{"formula": "Ge2BiSbTe5", "sg": "Cm, No. 8", "xc": "DFT-r2SCAN", "remark": "doubtful: the gap is so narrow that the bands may be crossed or inverted", "computed VBM–CBM gap [eV]": 0.13}
{"formula": "KSn2Cl5", "sg": "Fmmm, No. 69", "case": "neutral Li interstitial, 32-atom simulation cell", "xc": "DFT-PBE", "maximum host-atom displacement [angstrom]": 0.815}
{"formula": "cubic BZO", "case": "substitutional Ni on the Zr site, substituted fraction x = 1/8", "xc": "DFT-PBE", "computed widest band gap in the vicinity of the Fermi level [eV]": 2.121, "computed energy gap between occupied and unoccupied states [eV]": 0.245, "experiment": "undoped BaZrO3 (cubic perovskite, Pm-3m): band gap = 4.76 eV (UV-visible transmittance)"}
{"formula": "Pt2Mo-type VNi2", "case": "(100) face, t_film = 5.1 Å", "xc": "DFT-PBE", "mean NN distance [angstrom]": 2.421, "film thickness (nucleus to nucleus) [angstrom]": 3.624, "min. internuclear distance [angstrom]": 2.404}
{"formula": "Ta2NbC3", "sg": "Immm, No. 71", "case": "(010) face, t_film = 9.0 Å", "xc": "DFT-PBE", "specific surface energy [J m-2]": 1.51}
{"formula": "molybdenum mononitride", "sg": "P6_3/mmc, No. 194", "case": "substitutional W on the Mo site (site 1 of 2), 25% W doping", "xc": "DFT-PBE", "density of states within about 0.4 eV of the Fermi energy [states/eV per atom]": 0.399}
{"formula": "InGaAlP3", "sg": "P3m1, No. 156", "xc": "DFT-PBEsol", "computed widest band gap in the vicinity of the Fermi level [eV]": 1.077, "computed energy gap between occupied and unoccupied states [eV]": 1.077}
{"formula": "Si3H", "sg": "P-3m1, No. 164", "case": "two-dimensional crystal, layer count 1", "xc": "HSE06@PBE", "EA [eV]": 3.45}
{"formula": "YNbSi4", "sg": "Amm2, No. 38", "case": "(010) face, t_film = 7.3 Å", "xc": "PET-OMAD-S (machine-learned potential)", "specific surface energy [J m-2]": 1.63}
{"formula": "AlCu", "sg": "P-6m2, No. 187", "xc": "EAM (force field)", "remark": "doubtful: it relaxed to a cell whose proportions differ from the given one's by over 8%", "cell volume per atom [Å3/atom]": 14.3, "experiment": "AlCu (C2/m): volume = 14.03 Å³/atom (diffraction)"}
{"formula": "Pd2SiGe", "sg": "Pmc2_1, No. 26", "case": "(010) face, t_film = 12.3 Å", "xc": "SevenNet-0 (machine-learned potential)", "specific surface energy [J m-2]": 1.18}
{"formula": "SnWTe4", "sg": "P-6m2, No. 187", "case": "substitutional Sb on the Te site (next to 3 W), 6.25% Sb doping", "xc": "rev-vdW-DF2", "density of states within about 0.4 eV of the Fermi energy [states/eV per atom]": 0.509}